* vanadium aluminium carbide MAX phase (P63/mmc, hexagonal): rSCAN density of states N(E) averaged over approximately EF ± 0.4 eV 0.528 states/eV per atom
* CoPdNi intermetallic (I4mm, tetragonal), (100) face, 3.9 Å film: GGA-PBE mean nearest-neighbour distance 2.412 Å, vertical distance between the film's topmost and bottommost nuclei 2.789 Å, shortest interatomic distance d_min 2.226 Å
* InSn intermetallic (C2/m, monoclinic), (010) face, 9.9 Å film: GGA-PBEsol (remark: doubtful: the k-mesh, or the interpolation on it, may be too coarse) density of states N(E) averaged over approximately EF ± 0.2 eV 0.449 states/eV per atom
* Ba3Al2Si2 (Immm), (100) surface, 4.3 Å film: GGA-PBE (remark: doubtful: it includes the strain energy of another functional's geometry) E_surf 0.6 J/m^2
* Cd2AsP3 (C2, monoclinic), V_Cd⁰ center, 24-atom cell: GGA-PBEsol average outward displacement of the defect's nearest neighbors -0.010 Å, largest displacement magnitude among host-lattice atoms 0.098 Å
* xenotime yttrium(III) phosphate, V_P⁰ center, 36-atom cell: r²SCAN M_tot per cell 5 μB, largest on-site spin moment 1.150 μB
* bismuth indium selenide BiInSe3, two-dimensional structure, under -0.8% of biaxial strain in its plane: WC (remark: doubtful) ionization potential 6.1 eV
* SnSiS4 (P-4m2, tetragonal), V_S⁰ center (next to 2 Sn), 24-atom cell: rVV10 calculated HOMO-LUMO energy gap ΔEHL 0.000 eV
* In2SeS (R3m, rhombohedral): PET-OMat-S+D3(BJ) (machine-learned potential) average volume per atom 28 Å³ per atom
* HfZrTi2S8 (Pm), Bi substituting for Ti (site 1 of 2), 1 in 4: GGA-PBEsol lattice parameter along the a axis 6.465 Å, b-axis lattice constant 3.723 Å, c 10.01 Å, mean dopant-site bond length (CN = 7) 2.744 Å, lattice volume change on a per-atom basis 4.692 %
* Hg2ZnTe3 (C2), Li substituting for Hg, 1 in 8: r²SCAN lattice parameter along the a axis 7.378 Å, b-axis lattice constant 4.747 Å, c 10.23 Å, mean dopant-site bond length (CN = 2) 2.763 Å, lattice volume change on a per-atom basis -3.467 %
* cadmium zinc oxide CdZn5O6 (P3m1, trigonal): GGA-PBE calculated largest energy gap near the Fermi level 0.216 eV, calculated HOMO-LUMO energy gap ΔEHL 0.216 eV
* LiCuClBr(11-20) surface (P3m1, trigonal), 3.9 Å film: WC calculated E_gap 2.3 eV
* tetragonal LaC2 (I4/mmm), neutral La vacancy, 24-atom cell: r²SCAN density of states N(E) averaged over approximately EF ± 0.4 eV 0.260 states/eV per atom
* Si2GeSn (P3m1, trigonal): HSEsol calculated E_gap 0.2 eV
* Sn4S7Se (Cm, monoclinic), two-dimensional structure, 1 layer: HSE06@PBE (remark: doubtful) ionization potential 6.9 eV
* SnGeBi4Se8, sheet: r²SCAN (remark: doubtful) ionization potential 5.7 eV
* InAlPSb (P3m1, trigonal), Pb_In center, 1 in 9: GGA-PBE energy of substitution 1.1 eV
* Mn3Ir intermetallic (P63/mmc, hexagonal), (0001) face, 8.0 Å film: GGA-PBE (remark: doubtful) work function φ 5.0 eV
* Cd5S3SeTe (R3m), (11-20) surface, 6.4 Å film: GGA-PBEsol E_surf 0.4 J/m^2
* cubic Laves phase HfFe2, Cu_Fe center, 1 in 16: GGA-PBE energy of substitution 0.7 eV
* Mo4S4Se3Te (P3m1, trigonal), V_Mo⁰ center (site 3 of 4), 36-atom cell: LDA (remark: doubtful) M_tot per cell 0.001 μB
* fcc platinum: PW91 density of states N(E) averaged over approximately EF ± 0.4 eV 1.565 states/eV per atom, Drude plasma energy ħω_p averaged over directions 8.419 eV, product of resistivity and electron mean free path, averaged over directions 3.629 10⁻¹⁶ Ω m² [expt.: plasma energy = 5.15 eV (Drude fit by eye to infrared optical constants)]
* LaScIr4 intermetallic (F-43m, cubic), Ir_Sc⁰ center, 24-atom cell, from the pure elements: GGA-PBEsol energy of formation 3.9 eV